DFT results

* NiTi3S6 (space group R-3): r2SCAN meta-GGA a-axis length 5.883 Å, unit-cell edge length c 16.93 Å, mass density 3.874 g/cm3, average nearest-neighbor distance ⟨d_NN⟩ 2.388 Å [experimental value: a = 5.88, c = 16.98 Å (diffraction)]
* TiGe2 (space group I4/mmm): WC formation enthalpy -0.34 eV/atom
* TiSn2HfS8 (space group C2/m): HSE12s calculated minimum direct band gap 1.047 eV
* 1T-SiTe2, uniaxial [11-20] strain of +3%: HISS (remark: doubtful: the k-mesh, or the interpolation on it, may be too coarse) electronic density of states near the Fermi level (within about 0.2 eV) 0.298 states/eV per atom, avg. Fermi velocity v_F 4.945 10⁵ m/s
* Al2Ti5C3 MAX phase, uniaxial [11-20] strain of +1%: PET-OMAD-S (machine-learned potential) volume per atom 13.0 Å³ per atom
* Ni2Mo5 (space group C2/m), at 9 GPa: r2SCAN meta-GGA calculated electronic band gap 0.00 eV
* C6H12 (space group P21/c), at 3 GPa: HSE06+D3 calculated electronic band gap 8.39 eV
* SnNi3 (space group I4/mmm): r²SCAN+rVV10 formation enthalpy -0.12 eV/atom [experimental value: SnNi3 (LT, P63/mmc): formation enthalpy -99.6 kJ/mol (298 K, nominal composition Ni0.74Sn0.26, tin solution calorimetry)]
* Pt5Zn (space group P4/mmm): PET-OMat-S (machine-learned potential) formation enthalpy -0.20 eV/atom
* PbFe2La (space group P63/mmc): DFT-LDA lowest Γ-point phonon frequency excluding acoustic modes (imaginary reported as negative) -34.33 cm^-1
* TiMgN2 (space group R-3m): r²SCAN+D3(BJ) direction-averaged hole mass m_h (harmonic mean) 0.403 m_0
* H3PO4 (space group Cm): HSE06+D3 calculated electronic band gap 7.82 eV